{"formula": "Ag5Pd", "sg": "R32, no. 155", "xc": "SevenNet-l3i5 (machine-learned potential)", "atomic volume [Å3/atom]": 17.5}
{"formula": "Pb2CdSnTe4", "sg": "R3m, no. 160", "case": "uniaxial strain ε = +2% along [0001]", "xc": "r2SCAN meta-GGA", "atomic volume [Å3/atom]": 32.8}
{"formula": "SrAl", "sg": "Cmcm, no. 63", "xc": "MACE-MPA-0 (machine-learned potential)", "atomic volume [Å3/atom]": 33.6}
{"formula": "ScFeO3", "sg": "Amm2, no. 38", "xc": "HSEsol", "remark": "not the ground state", "atomic volume [Å3/atom]": 12.6}
{"formula": "SrMg4S5", "sg": "C2/m", "xc": "r2SCAN meta-GGA", "atomic volume [Å3/atom]": 19.6}
{"formula": "LiSnGaF6", "sg": "P312, no. 149", "xc": "r2SCAN meta-GGA", "atomic volume [Å3/atom]": 13.1}
{"formula": "SrHfIr2Al", "sg": "I-4m2, no. 119", "xc": "PET-MAD-S 1.6 (machine-learned potential)", "atomic volume [Å3/atom]": 20.9}
{"formula": "Hg3SeTe2", "sg": "I-4m2, no. 119", "case": "uniaxial strain ε = -1.5% along [100]", "xc": "BEEF-vdW", "atomic volume [Å3/atom]": 36.0}
{"formula": "YCo2SiAs", "sg": "Fmm2", "xc": "DFT (PBEsol)", "atomic volume [Å3/atom]": 14.6}
{"formula": "L12 Ag3In", "case": "uniaxial strain ε = -0.5% along [111]", "xc": "r2SCAN meta-GGA", "remark": "doubtful: the k-mesh, or the interpolation on it, may be too coarse", "atomic volume [Å3/atom]": 18.4, "measured": "unstrained Ag3In (Pm-3m): volume = 17.79 Å³/atom (diffraction)"}
{"formula": "Ge2TeSe6", "sg": "C2/m", "xc": "rVV10", "atomic volume [Å3/atom]": 25.4}
{"formula": "InGaTe3", "sg": "P2_1/m, no. 11", "xc": "rVV10", "atomic volume [Å3/atom]": 34.7}
{"formula": "ZrNb2Si2C5", "sg": "P3m1, no. 156", "xc": "HSEsol", "atomic volume [Å3/atom]": 12.7}
{"formula": "BaSc2Te4", "sg": "Cccm, no. 66", "xc": "DFT (PBEsol)", "atomic volume [Å3/atom]": 37.0}
{"formula": "InGeBiS", "sg": "P3m1, no. 156", "xc": "PET-OMAD-S+D3(BJ) (machine-learned potential)", "atomic volume [Å3/atom]": 26.8}
{"formula": "Nb2O5", "sg": "C2/m", "xc": "PET-OMAD-S (machine-learned potential)", "remark": "doubtful: a label or description may not fit the structure that was computed", "atomic volume [Å3/atom]": 17.9, "measured": "volume = 14.64 Å³/atom (diffraction)"}
{"formula": "BeZn3STe3", "sg": "R3m, no. 160", "xc": "r2SCAN meta-GGA", "atomic volume [Å3/atom]": 24.6}
{"formula": "Ba", "sg": "Im-3m, no. 229", "case": "-1.5% biaxial strain parallel to (001)", "xc": "mBEEF", "atomic volume [Å3/atom]": 65.9, "measured": "unstrained Ba (Im-3m): volume = 62.50 Å³/atom (5 K, diffraction)"}
{"formula": "TlRbBi2S4", "sg": "C2, no. 5", "xc": "r2SCAN meta-GGA", "atomic volume [Å3/atom]": 31.5}
{"formula": "Zn6S5O", "sg": "Pm, no. 6", "xc": "SevenNet-0 (machine-learned potential)", "atomic volume [Å3/atom]": 18.8}
{"formula": "HfTiSe2Te2", "sg": "P3m1, no. 156", "case": "-2% biaxial strain parallel to (0001)", "xc": "r2SCAN+rVV10", "atomic volume [Å3/atom]": 25.8}
{"formula": "B2 IrAl", "sg": "Pm-3m", "case": "-2.25% uniaxial strain along [001]", "xc": "DFT (PBEsol)", "atomic volume [Å3/atom]": 13.3}
{"formula": "TiIrGe", "sg": "P-6m2, no. 187", "case": "uniaxial strain ε = -1.5% along [0001]", "xc": "optB88-vdW", "atomic volume [Å3/atom]": 15.2}
{"formula": "Na3ClF2", "sg": "P-3m1, no. 164", "xc": "DFT (PBEsol)", "atomic volume [Å3/atom]": 15.3}